First-principles data

formula & symmetry & case & functional & remark & result & observed \\
\hline
SnSi$_{3}$O$_{8}$ & Fmm2, orthorhombic & - & rigid-ion Morse (force field) & without LO-TO splitting & top zone-centre optical mode 1058 1/cm & - \\
Cs$_{2}$CrCl$_{4}$ (cesium chromium chloride) & I4/mmm, tetragonal & - & PBEsol & - & lattice constant a 5.034 angstrom; length of lattice vector c 16.47 angstrom; ρ 3.658 g cm⁻³; mean nearest-neighbour distance 2.733 angstrom; shortest center-to-vertex distance in the Cr coordination polyhedron 2.407 angstrom; distance from chromium to the furthest atom in its first coordination sphere 2.517 angstrom & a = 5.215, c = 16.46 Å (tetragonal) \\
WMoS4 & - & sheet, +6% uniaxial strain in its plane, at right angles to a shortest lattice vector & PET-OMat-S (machine-learned potential) & without LO-TO splitting & top zone-centre optical mode 435 1/cm & - \\
K$_{3}$NiF$_{6}$ (potassium nickel fluoride) & P$\bar{1}$, triclinic & - & PBE+U & - & largest local magnetic moment (spin contribution) 2.330 μ_B & - \\
EuSe (europium selenide) & Fm$\bar{3}$m, cubic & at the lattice parameters of EuS & r²SCAN & - & average electron speed at the Fermi level 2.070 10⁵ m/s; largest local magnetic moment (spin contribution) 6.478 μ_B & unstrained EuSe (NaCl type, Fm-3m): ordered moment 6.96 μB (for Eu, extrapolated to 0 K) \\
CoNiGeSi & P4mm, tetragonal & - & PET-OMat-S (machine-learned potential) & - & average volume per atom 12 Å^3/atom & - \\
Ba$_{8}$P$_{4}$OH$_{2}$ & I4/mmm, tetragonal & at the lattice parameters of Ba$_{8}$As$_{4}$OH$_{2}$ & PBEsol & - & calculated bandgap energy 0.6 eV & - \\
Ag-Cu compound AgCu & P4/mmm, tetragonal & - & EAM (force field) & - & arithmetic mean of the Voigt and Reuss shear moduli 46.14 GPa; isotropic Young's modulus in the Voigt–Reuss–Hill (VRH) scheme 124.5 GPa; elastic stiffness c11 272.9 GPa; elastic stiffness c12 71.16 GPa; elastic stiffness c13 109.8 GPa; elastic stiffness c33 149.1 GPa & - \\
CdCl$_{2}$ (cadmium chloride) & Fm$\bar{3}$m, cubic & - & PBE+D2 & doubtful: it includes the strain energy of another functional's geometry & E$_{form}$ -0.9 eV per atom & CdCl2 (R-3m): formation enthalpy -389 kJ/mol, or -1.344 eV/atom (298 K) \\
ZrTi$_{2}$N$_{3}$ (zirconium titanium nitride) & P$\bar{3}$m1, trigonal & at 5 GPa & PBEsol & - & average volume per atom 10 Å^3/atom & - \\
wurtzite-derived MgGeN$_{2}$ & - & +1% [010] uniaxial strain & PET-OMat-S (machine-learned potential) & - & average volume per atom 12 Å^3/atom & - \\
Nb-Au compound Nb$_{3}$Au & Pm$\bar{3}$n, cubic & - & PBEsol & - & E$_{form}$ -0.1 eV per atom & - \\
VCr$_{2}$AlO$_{6}$ (vanadium chromium aluminum oxide) & R3, rhombohedral & - & PBE & not the ground state & E$_{form}$ -2.2 eV per atom & - \\
antifluorite Mg2Sn & Fm-3m & - & PBE & - & arithmetic mean of the Voigt and Reuss shear moduli 25.69 GPa; isotropic Young's modulus in the Voigt–Reuss–Hill (VRH) scheme 63.70 GPa; elastic stiffness c11 69.45 GPa; elastic stiffness c12 26.48 GPa; elastic stiffness c44 28.95 GPa; Poisson's ratio ν$_{H}$ in the Hill approximation 0.240 & shear modulus 34.2 GPa (Voigt average from measured stiffnesses), C11 82.4 GPa (sound velocities), C12 20.8 GPa, C44 36.6 GPa \\
YbMg$_{2}$Sb$_{2}$ (ytterbium magnesium antimonide) & P$\bar{3}$m1, trigonal & (0001) plane strained biaxially by +1.5%, remaining dimensions unchanged & PBEsol & - & lowest optical phonon frequency at Γ (imaginary shown as negative) 77.09 1/cm & - \\
SiSn & P6$_{3}$mc, hexagonal & - & PBE & - & E$_{form}$ 0.2 eV per atom & - \\
Mg$_{4}$SnSiO$_{8}$ & F$\bar{4}$3m, cubic & (001) in-plane biaxial strain of -1.5% & PBE & doubtful & hole conductivity effective mass (directional harmonic mean) 3.078 m₀ & - \\
Ga$_{7}$P$_{2}$As$_{5}$ & R3m, rhombohedral & - & GFN1-xTB (tight binding) & - & average volume per atom 24 Å^3/atom & - \\
Zn$_{2}$STe & P3m1, trigonal & - & PBEsol & - & average volume per atom 23 Å^3/atom & - \\
Ca-Li-Bi compound CaLiBi & P4/nmm, tetragonal & - & HSE06 & - & calculated bandgap energy 1.3 eV & - \\
GaAlSb$_{2}$ (gallium aluminum antimonide) & P$\bar{4}$m2, tetragonal & - & optB88-vdW & - & average volume per atom 30 Å^3/atom & - \\
ReMoO6 & P2/m & - & PET-OMat-S (machine-learned potential) & without LO-TO splitting & top zone-centre optical mode 918 1/cm & - \\
Cd$_{2}$SSe & P$\bar{4}$m2, tetragonal & - & Stillinger-Weber (force field) & - & K$_{0}$ 57 GPa & - \\
MgZnO$_{2}$ (magnesium zinc oxide) & C2/m, monoclinic & at 7.5 GPa & PBEsol & - & average volume per atom 9 Å^3/atom & - \\